Calculated properties

Formula; Symmetry; Case; Theory; Remark; Result; measured
VNbO4; C2/m, No. 12; -; PBEsol; -; net magnetic moment 0.33 μB/atom; -
MgBeZnTe3(11-20) surface; P3m1, No. 156; 10.6 Å slab; HISS+SOC; -; electron affinity 3.17 eV; -
ordered CdS0.2Se0.8(100) surface; I-4, No. 82; 14.3 Å slab; HSE06; -; "mean distance to the nearest neighbour 2.545 Å; distance between the film's outermost nuclei 14.23 Å; shortest distance between two atoms 2.369 Å"; -
Y3PtGa3; P-1, No. 2; neutral antisite platinum on the gallium sublattice (Pt_{Ga}) (next to 1 Ga and 3 Pt), 28-atom supercell, elemental reference states; PET-OMat-S (machine-learned potential); -; formation energy -0.47 eV; -
MgIrGe(100) surface; P4/nmm, No. 129; 12.2 Å slab; HSE03; -; theoretical band gap 0.00 eV; -
trigonal BaSi2; P-3m1; -; PET-MAD-S 1.6 (machine-learned potential); -; "elastic constant C44 50.39 GPa; Poisson's ratio (Hill average) 0.212; longitudinal speed of sound in a polycrystal 4.776 km/s; transverse speed of sound in a polycrystal 2.886 km/s; elastic Debye temperature 323.3 K"; BaSi2 (Pnma): longitudinal speed of sound 4.1 km/s (measured sound velocity), Debye temperature 260 K
Sc4Te4Se(110) surface; C2/m, No. 12; 15.1 Å slab; r2SCAN+SOC; doubtful: it includes the strain energy of another functional's geometry; surface energy 0.96 J/m2; -
Ag2SeO4; Fddd; (001) surface, 12.5 Å film; HSE06; -; theoretical smallest direct gap 2.611 eV; -
Li9MgCo2O3; P-3m1, No. 164; -; vdW-DF2; -; net magnetic moment 0.20 μB/atom; -
Zr2CoGa; P21/m; (010) surface, 11.3 Å film; r2SCAN+rVV10; -; work function 3.97 eV; -
CaPuO4; R-3m; -; PBEsol; -; formation energy -2.92 eV/atom; -
Hf2W2C3; P-1, No. 2; -; r2SCAN; -; volume 12.6 Å³/atom; -
La2Ni2O5(110) surface; P4_2/m, No. 84; 9.3 Å slab; r2SCAN+rVV10; -; ionization energy 2.69 eV; -
Ca2YZn3; P4/mmm, No. 123; -; PET-OMAD-S (machine-learned potential); -; bulk modulus 44 GPa; -
rock-salt ZnO; Fm-3m; V substituting for Zn, 3.7% V; r2SCAN; -; "lattice constant a 4.271 Å; mean distance from the doped site to its 6 nearest neighbours 2.146 Å; change in volume per atom 0.257 %"; -
ScNb2Si2(100) surface; P4/mbm, No. 127; 17.1 Å slab; HISS; doubtful: it includes the strain energy of another functional's geometry; surface energy 2.90 J/m2; -
V3Zn2N(001) surface; P4_132, No. 213; 6.5 Å slab; AM05; -; work function 3.39 eV; -
Pd6NiAl2; Fmmm, No. 69; -; SOGGA; doubtful: it includes the strain energy of another functional's geometry; formation energy -0.55 eV/atom; -
BaAg2SnS3Te; P1, No. 1; -; PBEsol; -; theoretical band gap 0.40 eV; -
ordered Ba0.5Ca0.5As; P-62m, No. 189; -; SCAN; doubtful: it includes the strain energy of another functional's geometry; energy of mixing from CaAs and BaAs in the P-62m structure 34.47 meV/atom; -
ScBr2I; C2/m, No. 12; scandium-site yttrium (Y_{Sc}), 1 out of 8; HSE06+D3(BJ); -; "theoretical widest gap near the Fermi level 3.474 eV; theoretical gap between filled and empty levels 3.474 eV"; -
YNi2Ga(11-20) surface; R-3m, No. 166; 12.3 Å slab; AM05; -; density of states within about 0.2 eV of the Fermi level 0.718 states/eV per atom; -
Ga4NPAs2; I-42m, No. 121; -; HSE06; -; theoretical band gap 1.00 eV; -
TaNiSi; R-3m; -; MS-B86bl; -; theoretical band gap 0.00 eV; -
Ti4InSnC2; P-6m2; (11-20) surface, 7.8 Å film; HSE12s; -; theoretical band gap 0.00 eV; -
ScIrRh6; Fm-3m, No. 225; neutral antisite iridium on the rhodium sublattice (Ir_{Rh}), periodic cell with 32 atoms; r2SCAN; -; density of states within about 0.4 eV of the Fermi level 0.847 states/eV per atom; -
V2GaC MAX phase; -; vanadium-site tantalum (Ta_{V}), 25% Ta-doped; SCAN; -; density of states within about 0.4 eV of the Fermi level 0.525 states/eV per atom; -
Ba3FeNb2O9; P-3m1; Mo substituting for Nb, 1 in 6; PBEsol; doubtful; substitution energy 2.50 eV; -
NiAu2CuSn2; Immm; -; PBEsol; without LO-TO splitting; highest zone-center phonon frequency 193 cm-1; -
CaYPd8B2; P-31m; neutral B vacancy, 36-atom cell; r2SCAN; -; density of states within about 0.4 eV of the Fermi level 0.335 states/eV per atom; -
YbPd2Si2; I4/mmm, No. 139; neutral hydrogen in an interstitial position (H_{i}), periodic cell with 25 atoms; r2SCAN; -; density of states within about 0.4 eV of the Fermi level 0.458 states/eV per atom; -
ordered NaSe0.75S0.25; P3m1, No. 156; -; HSE06; -; volume 24.7 Å³/atom; -